Computed values

## cubic HfPtSi [F-43m], (001) in-plane biaxial strain of +1.2%
PBEsol results
remark: doubtful
mean electron effective mass: 1.12 electron masses

## wurtzite CuCl [P6₃mc]
GFN1-xTB (tight binding) results
mean electron effective mass: 0.40 electron masses
lab value: CuCl (cubic (Td), F-43m): electron mass = 0.4 m_e (single crystal)

## cubic ordered Ga₀.₇₅Al₀.₂₅Sb [P-43m]
GLLB-SC results
remark: doubtful
mean electron effective mass: 0.04 electron masses

## rhombohedral ordered Sc₀.₅In₀.₅N [R3m], at a pressure of 5 GPa
r2SCAN+rVV10 results
mean electron effective mass: 0.22 electron masses

## trigonal ordered In₀.₅Ga₀.₅P [P3m1]
PBEsol results
mean electron effective mass: 0.09 electron masses
lab value: In0.5Ga0.5P (alloy, F-43m): electron mass = 0.092 m_e (film, optically detected cyclotron resonance)

## tetragonal YScGa₂N₄ [P4mm], same cell size and shape as YScIn₂N₄
PBEsol results
remark: doubtful: the gap is so narrow that the bands may be inverted
mean electron effective mass: 0.11 electron masses

## rock-salt CaS [Fm-3m], +1.5% biaxial strain in the (001) plane
PBE results
remark: doubtful
mean electron effective mass: 0.44 electron masses

## cubic Rb₄ClF₃ [Pm-3m]
r2SCAN results
mean electron effective mass: 0.48 electron masses

## tetragonal BaO2 [I4/mmm]
PBE+D3(BJ) results
mean electron effective mass: 0.55 electron masses

## tetragonal ordered Sc₀.₂₅Ga₀.₅Al₀.₂₅N [P-4m2]
PBEsol results
mean electron effective mass: 0.29 electron masses

## 3C-GaP, biaxially strained by +1.6% in the (001) plane, cell otherwise fixed
PBE results
mean electron effective mass: 0.09 electron masses
lab value: unstrained GaP (zincblende, F-43m): electron mass = 0.35 m_e (X minimum)

## rhombohedral BaCO₃ [R3m], ε_[0001] = +3%, uniaxial
r2SCAN results
remark: doubtful
mean electron effective mass: 0.92 electron masses

## dolomite CaMgC₂O₆ [R-3], (0001) in-plane biaxial strain of -3%
r2SCAN results
remark: doubtful
mean electron effective mass: 1.88 electron masses

## cubic TiNiSi [F-43m], ε_[001] = +1.2%, uniaxial
PBEsol results
remark: doubtful
mean electron effective mass: 0.88 electron masses

## BaAlGeH [P3m1]
PBE results
mean electron effective mass: 0.26 electron masses

## zinc-blende BP [F-43m], +1.6% uniaxial strain along [001]
PBE+D3(BJ) results
mean electron effective mass: 0.31 electron masses
lab value: unstrained BP (zincblende, F-43m): electron mass = 0.67 m_e (300 K)